crystal	symmetry	method	V/N [Å³ per atom]	lab value
goethite (HFeO2)	Pnma	PBE	8.8	volume 8.63 Å³/atom (273 K, diffraction)